First-principles data

At the GGA-PBEsol level, the (100) surface plane of orthorhombic CN4Si2 (Aea2) (11.0 Å film) shows an E_vac − E_CBM of 2.92 eV. According to HSE06@PBE, the (010) surface of Ga2AlN3 (Imm2) (18.9 Å film) has an E_vac − E_CBM of 3.32 eV. At the HSE06@PBE level, a (11-20) film of K2PtC2 (about 10 Å thick (on the ordered crystal's own axes), with Cs for the outermost K) shows an E_vac − E_CBM of 0.91 eV. At the r²SCAN+D3(BJ)-ATM level, the (100) surface of HfO2 (P42/nmc) (3.6 Å film) shows an E_vac − E_CBM of 1.96 eV. Experiment gives HfO2 (phase not stated) an electron affinity of 2.5 eV. According to DFT-LDA, the (010) surface plane of monoclinic AsIn2Sb (Cm) (13.4 Å film) has an E_vac − E_CBM of 4.25 eV. According to rev-vdW-DF2, a two-dimensional (2D) nanosheet of rhombohedral dithallium oxide (R-3m) (1 layer) has an E_vac − E_CBM of 4.00 eV. According to PW91, the (100) surface plane of orthorhombic GeO4Si (Cmmm) (15.3 Å film) has an E_vac − E_CBM of 5.51 eV. At the GGA-PBE level, the (001) surface plane of monoclinic dilithium carbonate (11.2 Å film) shows an E_vac − E_CBM of 1.02 eV. According to GGA-PBEsol, the (001) surface plane of diamond-cubic germanium (Fd-3m) (8.5 Å film, hydrogen-capped) has an E_vac − E_CBM of 3.60 eV. According to GGA-PBEsol, the neutral point defect S(W) in a sheet of tungsten(IV) sulfide (36-atom cell) has an E_vac − E_CBM of 4.82 eV. At the TPSS level, a two-dimensional (2D) nanosheet of rhombohedral GeSb2Se2Te2 (R3m) (2 layers) (remark: doubtful) shows an E_vac − E_CBM of 4.61 eV. At the PBE+D3 level, the (11-20) surface plane of rhombohedral GeSi2Sn (R3m) (10.3 Å film, hydrogen-capped) shows an E_vac − E_CBM of 3.46 eV. According to PBE+D4, the (001) surface plane of orthorhombic AsCd (Pbca) (4.1 Å film) has an E_vac − E_CBM of 3.39 eV. According to HSE06@PBE, the (001) surface plane of B1 common salt (11.2 Å film) has an E_vac − E_CBM of 1.36 eV. As measured, NaCl (Fm-3m) has an electron affinity of 0.5 eV. According to optB86b-vdW, the (0001) surface plane of α-gallium sesquioxide (R-3c) (6.7 Å film) has an E_vac − E_CBM of 4.26 eV. Experimentally, Ga2O3 (C2/m) has an electron affinity of 4 eV. According to HSE06@PBE, the (100) surface plane of monoclinic CCl2N2Sr2 (C2/m) (14.3 Å film) has an E_vac − E_CBM of 0.98 eV. According to LAK, the (110) surface of beta-HgS (F-43m) (4.2 Å film) has an E_vac − E_CBM of 4.28 eV. According to HSE, the (0001) surface plane of rhombohedral InO3Sc (R-3) (4.7 Å film) has an E_vac − E_CBM of 2.48 eV. At the revPBE level, a two-dimensional (2D) nanosheet of Al4GaInSe3Te3 shows an E_vac − E_CBM of 3.25 eV. At the PBE+D3(BJ) level, a two-dimensional (2D) nanosheet of rhombohedral MoSTe (R3m) (2 layers) (remark: doubtful) shows an E_vac − E_CBM of 3.28 eV. At the GGA-PBEsol level, the (11-20) surface plane of trigonal AlAsInSb (P3m1) (8.7 Å film) shows an E_vac − E_CBM of 3.90 eV. At the PBE+D3(BJ) level, a sheet of Sb2S3 (Pnma) (1 layer) shows an E_vac − E_CBM of 4.20 eV. At the HSEsol level, the (11-20) surface plane of hexagonal AsHgK (P63/mmc) (9.0 Å film) shows an E_vac − E_CBM of 2.93 eV. According to rev-vdW-DF2, a two-dimensional (2D) nanosheet of rhombohedral germanium(II) selenide (1 layer) (remark: doubtful) has an E_vac − E_CBM of 3.50 eV. In the lab, GeSe (Pnma) shows an electron affinity of 4.27 eV (ionisation energy less the band gap).